Computed values

We ran DFT (PBE) on wurtzite InSb (P6₃mc) (+1% (112̄0) biaxial strain) and found that its energy relative to the unstrained cell is 1.561 meV/atom and its mean in-plane stress, positive in tension is 0.700 GPa. We ran HSE06@PBE on ordered GaP₀.₅As₀.₅ (P4̄m2) and found that its calculated band gap is 2.0 eV. When GaP0.5As0.5 (alloy, F-43m) is measured, the band gap is 2.0 eV (300 K). We ran PET-MAD-S 1.6 (machine-learned potential) on InBSCl₄ (F4̄3m) and found that its lowest optical phonon at the zone centre (negative if imaginary) is -91.21 cm⁻¹. When rock-salt TiC (Fm3̄m) (+3% biaxial strain in (111), no Poisson relaxation) is calculated with PET-OMat-S (machine-learned potential), the lowest optical phonon at the zone centre (negative if imaginary) is 407.4 cm⁻¹. When GeSiO4 (Cmmm) (at 3 GPa) is calculated with DFT (PBEsol), the lattice constant a is 6.027 Å, the lattice constant b is 6.091 Å, the lattice constant c is 2.773 Å, the density is 5.373 g/cm³, the mean distance to the nearest neighbour is 1.799 Å and the mean distance from the Ge site to its 6 nearest neighbours is 1.872 Å. When KY2CuS4 (Cmcm) is calculated with hybrid DFT (HSE06), the calculated smallest direct gap is 2.031 eV. We ran PBE+D3(BJ) on Cd₂Ti₂P₃Cl₃ (C2/m) and found that its shortest distance from P to its first shell of neighbours is 2.370 Å and its longest distance from P to its first shell of neighbours is 2.669 Å. We ran DFT (PBE) on Gd3CSb (Pm-3m) (remark: doubtful) and found that its density of states within about 0.2 eV of the Fermi level is 0.879 states/eV per atom and its spin polarisation near the Fermi level is -31.76 %. We ran HSE06@PBE on an isolated sheet of PbBi₂Se₄ (in-plane uniaxial ε = +1%, ⊥ shortest lattice translation) and found that its ionization energy is 6.3 eV. When Mg₃CdZn₂Se₆ (P3m1) ([11̄00], [0001] shear strain component = +1.12%) is calculated with HSE06@PBE, the calculated band gap is 2.1 eV. We ran GW (G0W0@PBE) on wurtzite CuCl (P63mc) (+2% uniaxial strain along [1-100]) and found that its calculated band gap is 1.5 eV. As measured, unstrained CuCl (F-43m) has a band gap of 3.4 eV (4 K). We ran PET-OMat-S (machine-learned potential) on WVN₂ (Imm2) and found that its shear modulus (Hill average) is 212.4 GPa, its Young's modulus (Hill average) is 533.8 GPa, its Poisson's ratio (Hill average) is 0.257, its longitudinal speed of sound in a polycrystal is 7.518 km/s, its transverse speed of sound in a polycrystal is 4.302 km/s and its elastic Debye temperature is 671.8 K. We ran DFT (PBEsol) on ScAu₂ (I4/mmm) and found that its resistivity times mean free path, ρλ (in the basal plane) is 15.76 10⁻¹⁶ Ω m² and its resistivity times mean free path, ρλ (along c) is 16.95 10⁻¹⁶ Ω m². We ran GFN1-xTB (tight binding) on HfSi₅N₈ (R3̄m) (remark: without LO-TO splitting) and found that its highest zone-center phonon is 759 cm⁻¹. When YSc₂InN₄ (P2/m) ([100], [010] shear strain component = +3%) is calculated with r²SCAN+D3(BJ), the energy relative to the unstrained cell is 4.815 meV/atom and the shear stress is 4.154 GPa. We ran DFT (PBEsol) on LaBiFe2O6 (R32) (at 5 GPa) and found that its lattice constant a is 5.409 Å, its lattice constant c is 12.87 Å, its density is 8.485 g/cm³, its mean distance to the nearest neighbour is 2.013 Å, its shortest distance from Fe to its first shell of neighbours is 1.912 Å and its longest distance from Fe to its first shell of neighbours is 1.929 Å. We ran DFT (PBEsol) on NaCl-type BaS and found that its electron effective mass is 0.40 electron masses. We ran HSE06@PBE on 4H-ZnS (P6₃mc) (+2.4% (0001) biaxial strain) and found that its calculated smallest direct gap is 2.940 eV. When unstrained ZnS (4H, P63mc) is measured, the band gap is 3.85 eV. We ran MACE-MPA-0 (machine-learned potential) on Sc3AlN4 (Cmmm) and found that its volume is 11 Å³ per atom. We ran DFT (PBEsol) on In2GaAs3 (P3m1) (+1.5% biaxial strain in the (0001) plane) and found that its volume is 27 Å³ per atom. We ran DFT (LDA) on PbMgSeTe (P3m1) and found that its density is 5.479 g/cm³, its mean distance to the nearest neighbour is 2.735 Å, its lattice constant a is 4.247 Å, its lattice constant c is 8.499 Å and its mean distance from the Mg site to its 4 nearest neighbours is 2.623 Å. When Rb₂PbCuBr₆ (P4/mmm) (1.5 GPa) is calculated with DFT (PBE), the lattice constant a is 5.609 Å, the lattice constant c is 10.63 Å, the density is 4.575 g/cm³, the mean distance to the nearest neighbour is 2.853 Å and the mean distance from the Cu site to its 2 nearest neighbours is 2.426 Å. When Ag2Cu2Al3 (I4mm) (+0.5% biaxial strain in the (001) plane) is calculated with DFT (r2SCAN), the density of states within about 0.2 eV of the Fermi level is 0.193 states/eV per atom, the energy relative to the unstrained cell is 0.217 meV/atom and the mean in-plane stress, positive in tension is 0.494 GPa. When PtSi (F4̄3m) is calculated with SevenNet-0 (machine-learned potential), the energy relative to the Pnma structure is 363.4 meV/atom. We ran hybrid DFT (HSE06) on an isolated sheet of ScTeCl (uniaxial strain of +3.6% in the sheet plane, transverse to the shortest primitive vector, no Poisson relaxation) and found that its calculated smallest direct gap is 3.187 eV. When ordered Si₀.₅Ge₀.₅ (P6̄m2) (-1.5% (101̄0) biaxial strain) is calculated with AM05 (remark: without LO-TO splitting), the highest zone-center phonon is 479 cm⁻¹. As measured, Si0.5Ge0.5 (diamond-type random alloy, Fd-3m) has a highest zone-centre phonon of 490 cm⁻¹ (film, 300 K, Raman scattering). We ran PET-OMat-S (machine-learned potential) on Fe₆PtCo (P4/mmm) and found that its bulk modulus is 165 GPa. We ran MACE-MPA-0+D3(BJ) (machine-learned potential) on In2GaAlSb4 (Fmm2) (+1.5% biaxial strain in the (001) plane) and found that its volume is 32 Å³ per atom. We ran DFT (PBEsol) on LiMgPdSn-type MnFeCoGe and found that its density is 8.946 g/cm³, its mean distance to the nearest neighbour is 2.445 Å, its lattice constant a is 5.645 Å and its mean distance from the Ge site to its 8 nearest neighbours is 2.445 Å. Measurements on it find a = 5.75 Å (295 K, powder XRD). We ran rev-vdW-DF2 on CsSr₄ (R3̄m) and found that its volume is 60 Å³ per atom. When calcite-type MnCO₃ is calculated with PBE+U, the calculated gap between filled and empty bands at the mesh's k-points, which can be wider than the band gap (0 if under 0.1 eV) is 4.02 eV. We ran DFT (r2SCAN) on h-BN (+1% (0001) biaxial strain) and found that its calculated band gap is 4.0 eV. When unstrained BN (hexagonal, P63/mmc) is measured, the band gap is 6.0 eV.